Computed values

At the DFT (PBEsol) level, Ag2O [P-3m1] (on the lattice of Ti2O) shows a N(E) within ~0.2 eV of E_F of 0.518 states/eV per atom, an average band velocity magnitude at E_F of 4.747 10⁵ m/s, a direction-averaged ω_p of 5.593 eV, a ħω_p,ab of 5.542 eV, a free-carrier plasma energy in the c direction of 5.696 eV and an orientationally averaged ρλ figure of merit of 8.923 10⁻¹⁶ Ω m².
According to r2SCANh, Al2AsP [P-4m2] (periodic 1/1 multilayer) has a calculated band-gap energy of 2.0 eV.
At the r2SCAN meta-GGA level, ScCdGe [P63mc] shows a ΔE_f of -0.4 eV per atom.
Experimentally, ZnO (P63mc) has a volume of 11.90 Å³/atom (293 K, diffraction). At the DFT (PBE) level, B3 zinc(II) oxide shows an average volume per atom of 12 A^3/atom.
According to DFT-LDA, CaMg2As2 [P-3m1] (+1.5% biaxial strain in the (0001) plane) has a calculated band-gap energy of 1.0 eV.
Experimentally, YCuO2 (phase not stated) has an optical gap of 3.5 eV. According to PBE0, delafossite YCuO2 [R-3m] has a calculated band-gap energy of 4.6 eV.
At the DFT (PBEsol) level, Sc3PbC [Pm-3m] shows a N(E) within ~0.2 eV of E_F of 0.503 states/eV per atom, a Voigt–Reuss–Hill shear modulus of 82.85 GPa, a Young's modulus (Voigt–Reuss–Hill average) of 196.8 GPa, a stiffness matrix element C11 of 229.9 GPa, a stiffness matrix element C12 of 42.72 GPa and a stiffness matrix element C44 of 76.38 GPa.
As measured, unstrained SiC (6H, P63mc) has a = 3.08, c = 15.12 Å (298 K) and a density of 3.217 g/cm³ (X-ray). According to DFT (PBEsol), moissanite-6H (silicon carbide) (-0.8% [0001] uniaxial strain) has a unit-cell parameter a of 3.083 Å, a length of lattice vector c of 14.99 Å, a ρ of 3.237 g/cc, a mean distance to the closest neighbouring atom of 1.881 Å, a minimum first-shell distance around C of 1.879 Å and a distance from carbon to the furthest atom in its first coordination sphere of 1.886 Å.